DFT results

| crystal | symmetry | case | theory | remark | result | measured |
|---|---|---|---|---|---|---|
| WIr5 | Cmmm | - | PET-OMAD-S (machine-learned potential) | - | min. optical phonon freq. at Γ (imag. as negative) 109.2 cm^-1 | - |
| Ni1 Si1 Ti2 | P4/mmm, tetragonal | lattice parameters set to V2NiSi values | rev-vdW-DF2 | - | calculated bandgap energy 0.00 eV | - |
| NbWSe2Te2 | P3m1 | - | r²SCAN+rVV10+SOC | - | density of states within about 0.2 eV of the Fermi energy 0.523 states/eV per atom | - |
| Cd1 Ti3 Zn2 | Cmmm, orthorhombic | lattice parameters set to Ti3Zn2Ga values | r2SCAN meta-GGA | - | min. optical phonon freq. at Γ (imag. as negative) 124.3 cm^-1 | - |
| Ti4MoS5Se5 | P3m1 | - | HSE06 hybrid DFT | doubtful: it includes the strain energy of another functional's geometry | E_form -1.18 eV/atom | - |
| O9 Si4 Sr1 | P-6c2, hexagonal | - | SevenNet-0 (machine-learned potential) | - | atomic volume 12.3 Å³/atom | - |
| LiCuGa2Se4 | I-42m | +1% uniaxial strain along [100] | BEEF-vdW | - | atomic volume 23.5 Å³/atom | - |
| triclinic CaGe2O5 | - | under biaxial strain of +1% in the (100) plane | rigid-ion Morse (force field) | - | atomic volume 12.0 Å³/atom | unstrained CaGe2O5 (P-1): volume 11.35 Å³/atom (diffraction) |
| TiSiO4 (titanium orthosilicate) | I-4, tetragonal | - | HSE06 hybrid DFT | - | calculated minimum vertical band gap 6.185 eV | - |
| PbNb2O6 (lead metaniobate) | C2/m, monoclinic | under biaxial strain of +1.5% in the (001) plane | HSE06 hybrid DFT | - | distance from lead to the furthest atom in its first coordination sphere 2.559 Å; (001) out-of-plane strain -1.381 % | - |
| Mg1 Mo1 N2 | P63/mmc, hexagonal | under biaxial strain of -3% in the (10-10) plane | DFT (PBEsol) | - | E_strain 34.46 meV/atom; average in-plane normal stress (+ tensile, − compressive) -19.76 GPa | - |
| Cd1 Cl2 H2 O2 Pb1 | P3m1, trigonal | - | evGW0@r²SCAN | - | calculated bandgap energy 4.03 eV | - |
| Al1 Cu1 Hg2 Te4 | I-4, tetragonal | - | r2SCAN meta-GGA | - | CBM effective mass 0.05 m₀ | - |
| Au2 Cu1 Zn2 Zr1 | C2/m, monoclinic | - | DFT (PBEsol) | - | calculated bandgap energy 0.00 eV | - |
| CoB | Pnma | +4.5% shear strain between [001] and [010] | DFT (PBEsol) | - | density of states within about 0.2 eV of the Fermi energy 0.208 states/eV per atom; E_strain 10.53 meV/atom; shear stress σs 9.899 GPa | - |
| Hf1 Mo1 N2 | Pmmn, orthorhombic | - | DFT (PBEsol) | without LO-TO splitting | ω_max(Γ) 600 cm^-1 | - |